[GGA-PBEsol] As2Ba2Ca (Cmc21, no. 36): distance from Ca to its farthest first-shell neighbor = 2.985 Å
[rVV10] HfZr2TiSi4 (Pm): computed E_gap = 0.00 eV
[vdW-DF2] tetragonal BiIO (P4/nmm, no. 129): volume per atom = 28.3 Å³ per atom; vs measured: volume = 24.16 Å³/atom (diffraction)
[optB86b-vdW] GaO3Sc (R-3, no. 148) (remark: doubtful: it includes the strain energy of another functional's geometry): enthalpy of formation = -2.88 eV per atom
[GGA-PBEsol] WAl2NbCo8 (P3m1): total magnetic moment per atom = 0.23 μ_B/atom
[GGA-PBEsol] MnMoS3 (P21/m, no. 11) (remark: not the ground state): enthalpy of formation = -0.75 eV per atom
[DFT-LDA] As5In4NSbSc (P3m1, no. 156): electronic DOS in a window of about ±0.4 eV centered on the Fermi energy = 0.172 states/eV per atom
[PET-OMAD-S (machine-learned potential)] Ge3C (P3m1): K_0 = 96 GPa
[PBE0@PBE] Ag2O2Pb (C2/c, no. 15): computed minimum direct energy gap = 3.431 eV
[GGA-PBE] HfO8Si2Ti (I-4m2, no. 119), (001)-plane biaxial strain: +2.4%, cell clamped out of plane: avg. NN distance r_NN = 1.732 Å, minimum first-shell distance around Hf = 2.153 Å, distance from Hf to its farthest first-shell neighbor = 2.260 Å
[mBJ] CoNiF4 (Cmmm), +2.4% biaxial strain in the (001) plane: total magnetic moment per atom = 0.17 μ_B/atom
[GGA-PBE] Al2As6In5P (Imm2, no. 44), -1% isotropic strain within the (001) plane: electron effective mass = 0.03 m₀
[PW91] KLiTaNbO6 (R3): volume per atom = 12.8 Å³ per atom
[HSEsol] S3Se5Sn4 (Cm, no. 8): computed minimum direct energy gap = 1.340 eV
[GGA-PBE] FeSiV4 (P4/mcc, no. 124): a = 5.734 Å, c-axis lattice parameter = 4.803 Å
[GGA-PBEsol] Co3Zn2 (R-3m, no. 166), ferromagnetically ordered (remark: doubtful: it includes the strain energy of another functional's geometry): enthalpy of formation = 0.03 eV per atom
[rev-vdW-DF2] Ge2SbTe5Y (P3m1, no. 156), -1.5% isotropic strain within the (0001) plane: a = 4.211 Å, c-axis lattice parameter = 17.42 Å, volumetric mass density = 6.168 g/cm³, avg. NN distance r_NN = 2.963 Å, minimum first-shell distance around Sb = 2.974 Å, distance from Sb to its farthest first-shell neighbor = 3.261 Å
[GGA-PBE] Mg3O4Zn (Cmmm, no. 65): volume per atom = 9.7 Å³ per atom
[WC] rutile O2W: electronic DOS in a window of about ±0.2 eV centered on the Fermi energy = 0.276 states/eV per atom
[DFT-LDA] Al2Ga3Sb5 (R3m, no. 160) (remark: doubtful: it includes the strain energy of another functional's geometry): enthalpy of formation = -0.12 eV per atom
[r²SCAN] TlSe-type KInS2 (I4/mcm), on the lattice of TlInS2: computed E_gap = 2.74 eV
[GGA-PBE] GePd4Si (C2/m, no. 12), constrained to the Ni4GeSi lattice: avg. NN distance r_NN = 2.359 Å, average distance from the Pd site to its first coordination shell = 2.565 Å
[GGA-PBE] CdCl2, 2D form, uniaxial ΔL/L_0 = +3% along the in-plane direction orthogonal to a shortest lattice vector: lowest Γ-point phonon frequency excluding acoustic modes (imaginary reported as negative) = 112.5 1/cm
[HSE06@PBE] Al2Mg3N4 (C2/c, no. 15), -1.5% isotropic strain within the (010) plane: computed minimum direct energy gap = 4.151 eV